DFT (PBEsol) run on Nb4P2O (P-6m2), at 4 GPa finished: atomic volume = 15.1 A^3/atom
PET-OMAD-S (machine-learned potential) run on RbBiO2 (No. 15) finished: atomic volume = 21.0 A^3/atom
GFN1-xTB (tight binding) run on ordered Sn0.125Si0.875 (No. 38), +2% equibiaxial strain in (001) finished: atomic volume = 23.4 A^3/atom
PET-OMat-S (machine-learned potential) run on Ru6PtNiSi4 (Pm) finished: atomic volume = 13.2 A^3/atom
MS2 run on LuAlZrO5 (Amm2), at 6 GPa finished: atomic volume = 12.6 A^3/atom
MS2 run on InAlO3 (No. 221) finished: atomic volume = 9.8 A^3/atom
PBE+D3(BJ) run on Mo3ReS4Se4 (No. 156) finished: atomic volume = 18.2 A^3/atom
DFT-LDA run on Ag2Se (Cmcm), started as Pnma finished: atomic volume = 20.8 A^3/atom; vs measured: Ag2Se (P212121): volume = 19.86 Å³/atom (290 K, diffraction)
GFN1-xTB (tight binding) run on BiTe (R-3m) (remark: doubtful: it relaxed to a cell whose proportions differ from the given one's by over 8%) finished: atomic volume = 28.9 A^3/atom; vs measured: BiTe (P-3m1): volume = 33.89 Å³/atom (diffraction)
DFT (PBE) run on ordered MgGe0.5Si0.5O3 (No. 9), +1.2% axial strain in the [010] direction finished: atomic volume = 11.8 A^3/atom
r²SCAN+rVV10 run on TaWMo2Si8 (No. 35), at 6 GPa finished: atomic volume = 13.3 A^3/atom
vdW-DF2 run on Se (No. 152), +1% equibiaxial strain in (0001) finished: atomic volume = 31.5 A^3/atom; vs measured: unstrained Se (P3221): volume = 27.10 Å³/atom (diffraction)